When stannite CdAg2GeSe4 in I-42m is calculated with PBEsol, the enthalpy of formation is -0.26 eV/atom.
When cubic ZrCa6Se8 in Fm-3m is calculated with PET-OMat-S (machine-learned potential), the enthalpy of formation is -1.88 eV/atom.
We ran HSE06 on orthorhombic AlGa2N2As in Imm2 (remark: doubtful: it includes the strain energy of another functional's geometry) and found that its enthalpy of formation is -0.49 eV/atom.
We ran SCAN on tetragonal MgSrO2 in P4/nmm and found that its enthalpy of formation is -2.96 eV/atom.
When orthorhombic ordered Ta0.5Nb0.5C in Pmmn is calculated with r²SCAN, the enthalpy of formation is -0.72 eV/atom.
We ran HSE06 on monoclinic NbTa3CN3 in Pm (remark: doubtful: it includes the strain energy of another functional's geometry) and found that its enthalpy of formation is -1.05 eV/atom.
We ran WC on hexagonal RuNbGe in P-6m2 and found that its enthalpy of formation is -0.42 eV/atom.
When Hf2NbN2 in R3m is calculated with PBEsol, the enthalpy of formation is -1.24 eV/atom.
Measurements on IrGe (Pnma) find a formation enthalpy of -66.2 kJ/mol (by direct synthesis calorimetry). We ran PBEsol on IrGe in P213 and found that its enthalpy of formation is -0.19 eV/atom.
We ran optB88-vdW on monoclinic W2STe2Se in Cm and found that its enthalpy of formation is -0.36 eV/atom.
When tetragonal In6ScY in P4/mmm is calculated with PBEsol, the enthalpy of formation is -0.37 eV/atom.
We ran PBEsol on ScZrIn in I4mm and found that its enthalpy of formation is -0.32 eV/atom.